Computed values

Formula; Space group; System; Method; Remark; Result; measured
Cs₂HI; P4/mbm; (001)-plane biaxial strain: +1%, cell clamped out of plane; r2SCAN; doubtful; hole conductivity effective mass (directional harmonic mean) 3.313 m0; -
CuLaBaS₂Se; Cmcm; (100) plane strained biaxially by -1.5%; PBEsol; -; average volume per atom 25 Å3/atom; -
TaIr3Al2; P4/mmm; -; HSE06; -; average volume per atom 14 Å3/atom; -
Bi₂CdO₆; P3̄1m; -; PBEsol; -; average volume per atom 14 Å3/atom; Bi2CdO6 (P321): volume = 13.93 Å³/atom (diffraction)
InCu₂Sc₂; P4/mbm; -; TM; doubtful: the cell isn't fully relaxed; average volume per atom 18 Å3/atom; -
Ta2SnO6; C2/c; -; DD-r2SCANH; -; calculated Eg^dir 3.610 eV; -
HgZn₂CdS₄; I4̄; -; PET-MAD-S 1.6 (machine-learned potential); -; softest optical mode frequency at q = 0 (negative if unstable) 42.88 cm^-1; -
SnSSe; Ima2; -; optB88-vdW; -; ΔEf -0.3 eV/atom; -
BiBr₂I; P6₃/mmc; -; PBEsol; doubtful; electronic density of states near the Fermi level (within about 0.2 eV) 0.616 states/eV per atom; -
AlPt₄Ti₅; P4/mmm; -; WC; -; electronic density of states near the Fermi level (within about 0.2 eV) 1.144 states/eV per atom; -
CsNa2Bi; R3m; -; r2SCAN; -; ΔEf -0.5 eV/atom; -
HgZn₂S₂Te; I4̄m2; P = 6 GPa; HSE06; -; "unit cell dimension a 4.011 Å; lattice parameter c 17.00 Å; density 6.352 g/cm^3; average nearest-neighbor distance 2.394 Å; smallest first-neighbour distance of zinc 2.329 Å; longest Zn–X distance (X = first-shell neighbor) 2.547 Å"; -
C6H12S2; P-1; -; HSE06+D3(BJ); -; calculated band gap 3.4 eV; -
CoAgCs₂Cl₆; P3̄m1; -; LDA; doubtful; CBM effective mass 1.56 m0; -
OsLiCs₂C₆N₆; Fm3̄m; -; MACE-MPA-0 (machine-learned potential); without LO-TO splitting; highest Γ-point phonon frequency 2169 cm^-1; -
IrRh6Cd; P4/mmm; -; r2SCAN+SOC; -; ΔEf 0.0 eV/atom; -
BiMnKCl₆; P312; alternating spin-up and spin-down (101̄1) planes; r2SCAN; -; "maximum local spin moment 4.532 Bohr magnetons; energy referenced to the solution from a ferromagnetic initial guess -0.64 meV per Mn atom"; -
ZrSc₄N₅; I4/m; -; PBEsol; -; electronic density of states near the Fermi level (within about 0.2 eV) 0.142 states/eV per atom; -
WNb₆; C2/m; -; LDA; -; electronic density of states near the Fermi level (within about 0.2 eV) 1.257 states/eV per atom; -
Al₃InSTe₅; Cm; P = 3 GPa; r2SCAN; -; calculated Eg^dir 0.839 eV; -
Ga₂In₄N₃As₃; P3m1; (0001) plane strained biaxially by +1.5%; HSE06; -; electronic density of states near the Fermi level (within about 0.4 eV) 0.082 states/eV per atom; -
Y2NiPdAs2; Pmc21; +1.6% uniaxial strain along [010]; PET-OMAD-S (machine-learned potential); -; "energy relative to the unstrained structure 2.115 meV per atom; uniaxial stress σ (positive in tension) 2.229 GPa"; -
PdCo2Pt5Ni2; P2/m; +2% uniaxial strain along [100], other dimensions held; vdW-DF2; -; total magnetic moment per atom 0.7 Bohr magnetons per atom; -
Pu₂O₂S; P3̄m1; +2.4% [0001] uniaxial strain, lateral dimensions fixed; WC; -; total magnetic moment per atom 2.0 Bohr magnetons per atom; -
AlZr₂O; P6₃/mmc; -; MACE-MPA-0 (machine-learned potential); doubtful: it relaxed to a cell whose proportions differ from the given one's by over 8%; ΔEf -1.4 eV/atom; -
Pb₃Rb₂Te₅; C2/m; -; HISS; -; calculated band gap 0.4 eV; -
Zn₂SiO₄ phase II; -; uniaxial strain ∥ [001]: -3%; PET-MAD-S 1.6 (machine-learned potential); -; average volume per atom 11 Å3/atom; unstrained Zn2SiO4 (R-3): volume = 12.42 Å³/atom (diffraction)
Sc₃SbSe₂Te₄; Pm; -; r2SCAN+D3(BJ); -; "density 5.397 g/cm^3; average nearest-neighbor distance 2.792 Å; unit cell dimension a 7.082 Å; b lattice parameter 4.023 Å; lattice parameter c 10.28 Å; angle between the a and c axes of the conventional cell 103.6 degrees"; -
SnZnCa; P6₃/mmc; -; PBEsol; -; electronic density of states near the Fermi level (within about 0.2 eV) 0.228 states/eV per atom; -
CdSnMg₂Se₄; C2/m; (010)-plane biaxial strain: +1.5%, cell clamped out of plane; HSE06; -; "calculated Eg^dir 2.119 eV; energy relative to the unstrained structure 4.360 meV per atom; ⟨σ∥⟩ (tension positive) 2.071 GPa"; -
GaHgF₅; Immm; -; r2SCAN; -; ΔEf -2.3 eV/atom; -
NiCo₃; R3̄m; -; r2SCAN; -; "electronic density of states near the Fermi level (within about 0.2 eV) 0.855 states/eV per atom; avg. Fermi velocity vF 3.607 10⁵ m/s; spin polarisation of the electronic states near the Fermi level -70.55 %; maximum local spin moment 1.857 Bohr magnetons"; -